DFT results

With PBEsol, we obtain for La2Sb (space group I4/mmm, #139) ((001)-plane biaxial strain: +0.8%) a unit-cell edge length a of 4.609 Å, a lattice parameter c of 17.92 Å, a crystal density of 6.972 g/cm^3, an avg. NN distance rNN of 3.281 Å, a shortest bond length from Sb to its first coordination sphere of 3.292 Å and a first-shell Sb bond distance (max.) of 3.375 Å. Experimentally, unstrained La2Sb (I4/mmm) has a = 4.629, c = 18.098 Å (diffraction) and a density of 6.87 g/cm³ (298 K, X-ray density).